First-principles data

[DFT (PBEsol)] CuAu-ordered Ga0.5Al0.5N, +0.5% biaxial strain in the (001) plane (remark: doubtful): mean in-plane stress σ∥ (positive = tensile) = 1.151 GPa
[DFT (PBEsol)] Li2IrGa (F-43m): K0 = 106 GPa
[DFT (PBEsol)] ZrPtGe (#216), at 3 GPa: lowest Γ-point phonon frequency excluding acoustic modes (imaginary reported as negative) = 184.2 cm^-1, direction-averaged lattice contribution to the thermal conductivity at 300 K = 17.44 W m⁻¹ K⁻¹, average κL at 300 K (isotopically pure) = 18.17 W m⁻¹ K⁻¹
[rigid-ion Morse (force field)] rutile tin dioxide, started as Pnnm: volume per atom = 12.0 Å3/atom [expt.: volume = 11.92 Å³/atom (diffraction)]
[DFT (PBEsol)] Nb2Mo (#164): Debye temperature ΘD from the average sound velocity = 323.5 K
[DFT (PBE)] VAs (vanadium arsenide) (#194), on the lattice of VP: DOS within ~0.2 eV of EF = 0.596 states/eV per atom, average band velocity magnitude at EF = 2.464 10⁵ m/s
[DFT (PBE)] tetragonal PbTiO3 (P4mm), -3% biaxial strain in the (001) plane, other dimensions held (remark: doubtful: it relaxed to a cell whose proportions differ from the given one's by over 8%): strain energy Es = 24.11 meV atom⁻¹, mean in-plane stress σ∥ (positive = tensile) = -9.293 GPa
[SevenNet-l3i5 (machine-learned potential)] Mg3S2 (#155): lowest Γ-point phonon frequency excluding acoustic modes (imaginary reported as negative) = -64.14 cm^-1
[DFT (PBEsol)] rock-salt ZrN (Fm-3m), at 16 GPa: unit-cell edge length a = 4.473 angstrom, D_calc = 7.812 g/cc, mean NN distance = 2.236 angstrom, minimum first-shell distance around N = 2.236 angstrom, d_max from N to its first coordination shell = 2.236 angstrom, change in cell volume = -5.167 % [expt.: ZrN (cubic, Fm-3m) at ambient pressure: a = 4.576 Å (powder), density = 7.32 g/cm³ (293 K)]
[PBE+D3] Ga2BP3 (#156): harmonic mean of the directional hole effective masses = 0.236 m_e
[PET-OMAD-S (machine-learned potential)] CuAu-ordered GaP0.5As0.5: elastic modulus C44 = 53.20 GPa, Hill-averaged Poisson ratio = 0.261, empirically estimated Vickers hardness = 6.121 GPa, longitudinal wave velocity of the polycrystalline aggregate = 5.130 km s⁻¹, aggregate shear-wave velocity VS = 2.916 km s⁻¹, Debye temperature ΘD from the average sound velocity = 347.8 K
[r2SCAN meta-GGA] rock-salt silver chloride (#225), at 4 GPa: harmonic mean of the directional hole effective masses = 0.651 m_e
[DFT (PBEsol)] LuHg (#221), on the lattice of LuAu: DOS within ~0.2 eV of EF = 0.769 states/eV per atom, average band velocity magnitude at EF = 4.688 10⁵ m/s
[PET-OMAD-S (machine-learned potential)] ordered Al0.5In0.5Se (#140): volume per atom = 23.9 Å3/atom
[DFT (PBEsol)] pyrite-type palladium diarsenide: DOS within ~0.4 eV of EF = 0.250 states/eV per atom, modulus of rigidity (Hill average) = 54.83 GPa, Hill-averaged Young's modulus = 144.1 GPa, elastic modulus C11 = 244.9 GPa, elastic modulus C12 = 71.55 GPa, elastic modulus C44 = 39.99 GPa
[DFT (PBEsol)] GaAl2P2As (#119) (remark: without LO-TO splitting): highest phonon wavenumber at q = 0 (without LO–TO splitting) = 439 cm^-1
[PBE+D3] w-boron nitride: volume per atom = 5.9 Å3/atom [expt.: BN (F-43m): volume = 5.91 Å³/atom (diffraction)]
[DFT (PBEsol)] β1-NiZn: Debye temperature ΘD from the average sound velocity = 414.2 K
[DFT (PBEsol)] KScTe2 (R-3m): elastic modulus C13 = 20.43 GPa, elastic modulus C33 = 55.50 GPa, elastic modulus C44 = 21.75 GPa, Hill-averaged Poisson ratio = 0.249, longitudinal wave velocity of the polycrystalline aggregate = 3.644 km s⁻¹, aggregate shear-wave velocity VS = 2.105 km s⁻¹
[WC] Mg2AgAuSb2 (#115) (remark: doubtful: it includes the strain energy of another functional's geometry): excess enthalpy over a mechanical mixture of F-43m MgAgSb and F-43m MgAuSb = 1.486 meV atom⁻¹
[r2SCAN meta-GGA] RuNi (#123): DOS within ~0.2 eV of EF = 1.222 states/eV per atom, Drude plasma energy ħω_p averaged over directions = 7.638 eV, in-plane Drude plasma frequency = 7.769 eV, c-axis Drude plasma frequency = 7.369 eV, direction-averaged ρλ = 4.471 10⁻¹⁶ Ω m², basal-plane ρλ = 4.469 10⁻¹⁶ Ω m²
[DFT (PBEsol)] TiAgPt2 (#187): direction-averaged ρλ = 8.103 10⁻¹⁶ Ω m², basal-plane ρλ = 5.852 10⁻¹⁶ Ω m², c-axis resistivity–mean free path product = 35.12 10⁻¹⁶ Ω m², Hill-averaged Poisson ratio = 0.366, longitudinal wave velocity of the polycrystalline aggregate = 4.179 km s⁻¹, aggregate shear-wave velocity VS = 1.922 km s⁻¹
[HSE06@PBE] B3 beryllium selenide: calculated smallest direct gap = 5.495 eV [expt.: smallest direct gap = 5.5 eV (zincblende, direct gap at zone centre)]
[DFT-LDA] Pt (Fm-3m), -1.6% uniaxial strain along [110]: DOS within ~0.2 eV of EF = 1.728 states/eV per atom, average band velocity magnitude at EF = 4.468 10⁵ m/s, Drude plasma energy ħω_p averaged over directions = 9.095 eV, direction-averaged ρλ = 3.412 10⁻¹⁶ Ω m², strain energy Es = 2.433 meV atom⁻¹, tension-positive uniaxial stress = -3.854 GPa [expt.: unstrained Pt (Fm-3m): plasma energy = 5.1 eV]